At the r2SCAN+rVV10 level, VMoTeSe3 in P3m1 shows a V local moment of 1.11 Bohr magnetons. At the DFT (r2SCAN) level, LuNi4Au in F-43m shows a Lu local moment of -0.06 Bohr magnetons and a Ni local moment of 0.39 Bohr magnetons. At the DFT (r2SCAN) level, Fe6Zn2Al in C2/m shows a Zn local moment of -0.08 Bohr magnetons and an Al local moment of -0.13 Bohr magnetons. According to DFT (r2SCAN), CePaTi2O8 in I-4 has a Ce local moment of 0.81 Bohr magnetons and a Pa local moment of 0.09 Bohr magnetons. According to DFT (r2SCAN), BaSrCa2Pt in P4/mmm has a Ba local moment of 0.18 Bohr magnetons and a Pt local moment of 0.09 Bohr magnetons. At the DFT (r2SCAN) level, AgAu2F8 in C2 shows an Ag local moment of 0.50 Bohr magnetons. According to DFT (r2SCAN), CuIn2SeS3 in P1 has a Cu local moment of 0.32 Bohr magnetons and a Se local moment of 0.12 Bohr magnetons. According to r2SCAN+U, CsNpPuO6 in C2/m has a Pu local moment of 2.77 Bohr magnetons. At the r2SCAN+rVV10 level, CuMnSn2Te5 in Cmc21 shows a Cu local moment of -0.06 Bohr magnetons and a Mn local moment of 3.84 Bohr magnetons. At the r2SCAN+rVV10 level, C30H32N6NiO4P2S4 in P-1 shows a Ni local moment of 1.49 Bohr magnetons. At the DFT (r2SCAN) level, Ag2CuBrCl3 in R-3m shows a Cu local moment of 0.37 Bohr magnetons, a Br local moment of 0.12 Bohr magnetons and a Cl local moment of 0.08 Bohr magnetons. At the r2SCAN+U level, Sr2BiCrO6 in C2/m shows a Cr local moment of 2.43 Bohr magnetons. Experiment gives CrNiAs (P-62m) an ordered moment of 1.25 μB (powder, for Cr, neutron diffraction) and an ordered moment of 0.15 μB (powder, for Ni, neutron diffraction). At the DFT (r2SCAN) level, CrNiAs in P-62m shows a Cr local moment of 3.19 Bohr magnetons and a Ni local moment of -0.18 Bohr magnetons. At the DFT (r2SCAN) level, Sc12Co6Pd in Im-3 shows a Sc local moment of 0.15 Bohr magnetons and a Co local moment of -0.73 Bohr magnetons. In experiments on Ni (fcc, Fm-3m), the ordered moment is 0.6 μB (for Ni, 0 K, neutron diffraction). At the DFT (r2SCAN) level, Ni in I4/mmm shows a Ni local moment of 0.75 Bohr magnetons. According to r2SCAN+U+rVV10, AgV2Cl8 in C2/m has an Ag local moment of -0.07 Bohr magnetons and a V local moment of 1.37 Bohr magnetons.